Simulation summary

Formula, Symmetry, Case, measured, Method, Remark, Result
Ti2Cu3Ga, R-3m, on the lattice of Sc2Cu3Ga, -, PBEsol, -, density of states within about 0.2 eV of the Fermi energy 0.709 states/eV per atom; spin polarisation of the electronic states near the Fermi level 5.90 %; largest atomic spin magnetic moment 1.127 μ_B
ZnSiSb2, No. 122, "ε_biax = +1% in the (100) plane, all other strains zero", -, SevenNet-0+D3(BJ) (machine-learned potential), -, lowest q = 0 optical phonon frequency ν_opt (minus sign if imaginary) 40.53 cm-1
Nb3V2Ge, No. 65, -, -, revTPSS, -, density of states within about 0.4 eV of the Fermi energy 1.043 states/eV per atom
Sr2AuIn3, Cm, -, -, r2SCAN, -, total EPC strength λ 0.405; conduction-electron mean free path at 300 K 6.130 nm
Y3GaSe2, No. 71, "ε_biax = +2% in the (001) plane, all other strains zero", -, optB88-vdW, -, density of states within about 0.2 eV of the Fermi energy 0.262 states/eV per atom
Na2YInO4, No. 10, -, -, vdW-DF2, -, electron effective mass 0.31 m_0
TiTa2Si2, P4/mbm, -, -, PET-MAD-S 1.6 (machine-learned potential), -, compression modulus 169 GPa
Mg3Rh2PdIn3, P-62m, -, -, r2SCAN, -, mean atomic volume 18 Å^3/atom
MoSi2-type Cr2Al, -, -, -, HSE06, -, density of states within about 0.2 eV of the Fermi energy 0.456 states/eV per atom; average Fermi velocity 5.011 10⁵ m/s
SrNiAuZn, No. 160, same cell size and shape as SrNiCuZn, -, LDA, -, density of states within about 0.2 eV of the Fermi energy 0.383 states/eV per atom; average Fermi velocity 5.605 10⁵ m/s
Tl2SiSe3, P-1, -2.4% biaxial strain in the (001) plane, -, SevenNet-0 (machine-learned potential), -, lowest q = 0 optical phonon frequency ν_opt (minus sign if imaginary) 15.71 cm-1
delafossite RhPdO2, -, -, "band gap = 0 eV (metallic, no gap)", AM05, -, calculated band gap 0.0 eV
BeHg2STe2, No. 156, -, -, HSE06, -, calculated min. direct gap 0.383 eV; hole effective mass (harmonic mean over directions) 0.120 m_0
Mo2N, Pnnm, -, "Mo2N (phase not stated): formation enthalpy = -19.5 kcal/mol (298.15 K, combustion calorimetry)", optB88-vdW, doubtful: it includes the strain energy of another functional's geometry, formation energy -0.4 eV per atom
SnCd2Te3, No. 31, -, -, GW (G₀W₀@r2SCAN), -, calculated band gap 2.1 eV
Si, Ia-3, -1% biaxial strain in the (001) plane, -, SCC-DFTB (tight binding), -, strain energy 2.604 meV/atom; average in-plane stress (tensile positive) -2.278 GPa
TiCuGe, No. 129, -, -, r2SCAN, -, phonon resistivity ρ_ph perpendicular to c at T = 300 K 14.87 μΩ·cm; ρ_ph(300 K) along c 14.40 μΩ·cm; total EPC strength λ 0.229; conduction-electron mean free path at 300 K 9.522 nm
Si3C, No. 164, +3% [11-20] uniaxial strain, -, GFN1-xTB (tight binding), without LO-TO splitting, highest-frequency Γ mode without LO–TO splitting 657 cm-1
AuAsS, No. 62, -, -, PBEsol, without LO-TO splitting, highest-frequency Γ mode without LO–TO splitting 348 cm-1
Pd4Cu3, No. 146, -, -, EAM (force field), -, "elastic constant C44 35.57 GPa; isotropic Poisson ratio (VRH) 0.381; longitudinal acoustic velocity (polycrystalline average) 4.500 km/s; speed of sound (shear waves, polycrystal) 1.972 km/s; Θ_D (elastic) 277.2 K"
PtAg, No. 164, -, -, PBEsol, -, formation energy 0.0 eV per atom
Li2HgSiS3Se, No. 8, -, -, r2SCAN, -, lowest q = 0 optical phonon frequency ν_opt (minus sign if imaginary) 47.50 cm-1
TaW2Ru, No. 216, -, -, r2SCAN, -, formation energy -0.1 eV per atom
Ga2AlN2P, No. 156, +1% isotropic strain within the (11-20) plane, -, PET-OMAD-S (machine-learned potential), -, mean atomic volume 14 Å^3/atom
Ge3N4, I-43d, -, -, r2SCAN, -, highest Γ-point phonon frequency of the simulation cell 856.8 cm-1
FrKBr2, R-3m, on the lattice of FrKI2, -, r2SCAN, without LO-TO splitting, highest-frequency Γ mode without LO–TO splitting 83 cm-1
Na2AuH5, No. 107, -, -, PET-OMAD-S (machine-learned potential), -, "elastic constant C44 13.86 GPa; isotropic Poisson ratio (VRH) 0.242; longitudinal acoustic velocity (polycrystalline average) 2.944 km/s; speed of sound (shear waves, polycrystal) 1.717 km/s; Θ_D (elastic) 246.6 K"
Zn2Mg2SeTe3, R3m, -1% uniaxial strain along [11-20], -, PET-MAD-S 1.6 (machine-learned potential), -, mean atomic volume 29 Å^3/atom
BeHg4Te5, No. 82, -, -, r2SCAN, doubtful: the gap is so narrow that the bands may be inverted, hole effective mass (harmonic mean over directions) 0.068 m_0
KHS, No. 11, "ε_biax = +2.4% in the (001) plane, all other strains zero", -, r2SCAN, without LO-TO splitting, highest-frequency Γ mode without LO–TO splitting 2651 cm-1
Y3PdHg2, No. 164, -, -, HSE12s, without LO-TO splitting, highest-frequency Γ mode without LO–TO splitting 154 cm-1
Ti3NbMoGe3, No. 99, -, -, PBEsol, -, formation energy -0.3 eV per atom